{"formula": "C11H14N2O", "sg": "C2/c", "xc": "r²SCAN+rVV10 shifted to the HSE06 gap", "long-wavelength limit of the optical refractive index n∞": 1.61, "optical permittivity ε_opt": 2.58, "refractive index at 589 nm": 1.62, "optical anisotropy Δn in the long-wavelength limit": 0.162, "Δn at 589 nm": 0.171, "Abbe number": 58}
{"formula": "NpBrCl4", "sg": "P-1", "xc": "r²SCAN+rVV10 shifted to the HSE06 gap", "long-wavelength limit of the optical refractive index n∞": 2.09, "optical permittivity ε_opt": 4.37, "refractive index at 589 nm": 2.42, "optical anisotropy Δn in the long-wavelength limit": 0.153, "Δn at 589 nm": 0.465, "energy at which direct absorption first reaches 1 per micrometre [eV]": 1.85}
{"formula": "GaTlSiO4", "sg": "P31c", "xc": "r²SCAN shifted to the HSE06 gap", "long-wavelength limit of the optical refractive index n∞": 1.80, "optical permittivity ε_opt": 3.25, "refractive index at 589 nm": 1.84, "optical anisotropy Δn in the long-wavelength limit": 0.020, "Δn at 589 nm": 0.023, "Abbe number": 34}
{"formula": "TlNa2Br5", "sg": "Cmcm", "xc": "r²SCAN+rVV10 shifted to the HSE06 gap", "long-wavelength limit of the optical refractive index n∞": 2.03, "optical permittivity ε_opt": 4.10, "refractive index at 589 nm": 2.10, "optical anisotropy Δn in the long-wavelength limit": 0.321, "Δn at 589 nm": 0.204, "energy at which direct absorption first reaches 1 per micrometre [eV]": 1.65}
{"formula": "GaScF6", "sg": "Fm-3m", "xc": "r²SCAN shifted to the HSE06 gap", "long-wavelength limit of the optical refractive index n∞": 1.41, "optical permittivity ε_opt": 1.99, "refractive index at 589 nm": 1.42, "Abbe number": 86, "energy at which direct absorption first reaches 1 per micrometre [eV]": 9.29, "calculated E_onset − Eg [eV]": 0.01}
{"formula": "CuPbNaS2", "sg": "P2/c", "xc": "r²SCAN shifted to the HSE06 gap", "long-wavelength limit of the optical refractive index n∞": 2.48, "optical permittivity ε_opt": 6.15, "refractive index at 589 nm": 2.68, "optical anisotropy Δn in the long-wavelength limit": 0.105, "Δn at 589 nm": 0.126, "energy at which direct absorption first reaches 1 per micrometre [eV]": 2.83}
{"formula": "rutile MnF2", "sg": "P42/mnm", "xc": "r²SCAN+U shifted to the HSE06 gap", "long-wavelength limit of the optical refractive index n∞": 1.50, "optical permittivity ε_opt": 2.24, "refractive index at 589 nm": 1.51, "optical anisotropy Δn in the long-wavelength limit": 0.021, "Δn at 589 nm": 0.022, "Abbe number": 67, "experimental value": "refractive index = 1.4 (single crystal, at 6000 nm), electronic permittivity = 2.25 (rutile, single crystal, along c, infrared reflectivity), size of the birefringence = 0.029 (at 632 nm)"}
{"formula": "Bi3PoCl7", "sg": "P3m1", "xc": "r²SCAN+rVV10 shifted to the HSE06 gap", "long-wavelength limit of the optical refractive index n∞": 2.32, "optical permittivity ε_opt": 5.38, "refractive index at 589 nm": 2.50, "optical anisotropy Δn in the long-wavelength limit": 0.050, "Δn at 589 nm": 0.071, "Abbe number": 9.1}